MgZnO2 [R-3m], +2.4% uniaxial strain along [0001] / PBE0@PBE / computed band gap: 4.70 eV; vs observed: MgZnO2 (alloy, P63mc): band gap 4.5 eV (film)
Fe5Ni [R-3m], -1.6% biaxial strain in the (11-20) plane / MACE-MPA-0 (machine-learned potential) / volume: 13.7 Å³/atom
Ba2SnTiO6 [P4/mmm], -0.5% uniaxial strain along [100] / rigid-ion Morse (force field) / energy relative to the unstrained cell: 0.191 meV/atom / uniaxial stress, positive in tension: -0.911 GPa
sodium lithium selenide NaLiSe2 [P-6m2] / MS2 (remark: doubtful: it includes the strain energy of another functional's geometry) / energy relative to the P3m1 order with 50% unlike pairs: 0.383 meV/atom
tungsten molybdenum niobium sulfide W2MoNbS8 [P3m1] / PBE+D3(BJ) / density: 6.386 g/cm³ / mean distance to the nearest neighbour: 2.419 Å / lattice constant a: 3.187 Å / lattice constant c: 24.04 Å / mean distance from the Nb site to its 6 nearest neighbours: 2.441 Å
indium gallium arsenide InGa4As5 [I-4] / r2SCAN / computed band gap: 0.72 eV; vs observed: Ga0.8In0.2As (alloy, F-43m): band gap 1.13 eV (film, 300 K, direct; epitaxial single crystal on (100) GaAs, n = 1e17-1e18 cm-3, electroreflectance)
CdZnTe2 [P3m1], -1% uniaxial strain along [11-20] / PBE / mean transverse strain: 0.292 %
strontium calcium ruthenium oxide SrCaRu2O6 [I-42m] / LDA / density of states within about 0.2 eV of the Fermi level: 0.718 states/eV per atom / spin polarisation near the Fermi level: -16.01 % / largest spin moment on one atom: 0.960 μB
GeSi2O6 [C2], +1% (001) biaxial strain / HSE06@PBE / computed band gap: 6.45 eV
sodium lithium tantalum oxide NaLiTa2O6 [Amm2] / MACE-MPA-0+D3(BJ) (machine-learned potential) / volume: 12.5 Å³/atom
ZrPbS2Se2, sheet / PBEsol / mean distance to the nearest neighbour: 2.600 Å / height between the outermost atoms: 3.217 Å / lattice constant a: 3.693 Å / lattice constant b: 6.707 Å / mean distance from the Pb site to its 6 nearest neighbours: 2.812 Å
lanthanum platinum vanadium oxide La2PtVO6 [P4/mmm] / PBEsol / net moment: 0.19 μB/atom
SiGe3 [P-4m2], under biaxial strain of -3% in the (001) plane, other dimensions fixed / Tersoff (force field) / energy relative to the unstrained cell: 25.32 meV/atom / mean in-plane stress, positive in tension: -6.569 GPa
AlB2-type YSi2, +3% (0001) biaxial strain / PET-OMAD-S (machine-learned potential) / volume: 19.4 Å³/atom; vs observed: unstrained YSi2 (P6/mmm): volume 17.53 Å³/atom (diffraction)
iridium palladium germanide IrPdGe2 [P2_1] / PET-OMat-S (machine-learned potential) / bulk modulus: 150 GPa
ZrTiN2 [P-6m2] / PW91 / energy of formation: -1.64 eV/atom
SnBiSbTe4, freestanding sheet, biaxial in-plane strain ε = -1.5% / PBEsol / energy relative to the unstrained cell: 3.347 meV/atom / mean in-plane stress, positive in tension: -1.577 N/m
B2PN, sheet, +1.6% uniaxial strain along a shortest lattice vector, other dimensions held / GFN1-xTB (tight binding) / computed band gap: 1.26 eV
TiSiO4 [Cmmm] / r2SCAN+D3(BJ) / bulk modulus: 275 GPa
24R-SiC, +2.4% (10-10) biaxial strain / PBE / strain normal to the (10-10) plane: -0.716 %
titanium niobium nitride TiNb2N3 [P-3m1], cell parameters taken from ZrNb2N3 / PBEsol / mean distance to the nearest neighbour: 2.203 Å / mean distance from the Ti site to its 6 nearest neighbours: 2.176 Å
Cs3LuH3Br3 [R3m], at 1 GPa / r2SCAN / computed smallest direct gap: 4.313 eV
rhombohedral BiFeO3, uniaxial strain ε = +3% along [0001] / r2SCAN (remark: not the ground state) / largest spin moment on one atom: 4.123 μB / energy relative to the unstrained cell: 3.941 meV/atom / uniaxial stress, positive in tension: 3.580 GPa; vs observed: BiFeO3 (R3c): ordered moment 3.9 μB (for Fe, give or take 0.2, including the spin that spreads onto neighbouring oxygen, at 5 K, by inelastic neutron scattering, on a single crystal)
TiWAl10 [P312] / rSCAN / volume: 15.5 Å³/atom
Ge2Si3C3Sn2 [P3m1] / rev-vdW-DF2 / density of states within about 0.2 eV of the Fermi level: 0.166 states/eV per atom
tin cadmium mercury selenide SnCdHgSe3 [P3m1] / PBEsol (remark: doubtful: the gap is so narrow that the bands may be inverted) / hole mass (harmonic mean over directions): 0.530 m_e
AgAu4Sb [P-6m2] / revTPSS (remark: doubtful: it includes the strain energy of another functional's geometry) / energy of formation: 0.04 eV/atom
BAl2Sb3 [I-4m2] / PBEsol (remark: without LO-TO splitting) / top optical phonon: 497 cm-1
TaSiGe2 [P-4m2] / PET-OMAD-S (machine-learned potential) / energy of formation: 0.66 eV/atom
antiperovskite Mn3ZnC [Pm-3m], antiferromagnetic order between adjacent (111) planes / PBE / computed band gap: 0.00 eV
lanthanum nickel germanide LaNi2Ge2 [I4/mmm], at p = 8 GPa / PET-OMat-S (machine-learned potential) / volume: 16.4 Å³/atom
Cd3In [Immm], +1.6% uniaxial strain along [100] / PW91 (remark: doubtful) / mean Fermi velocity: 11.85 10⁵ m/s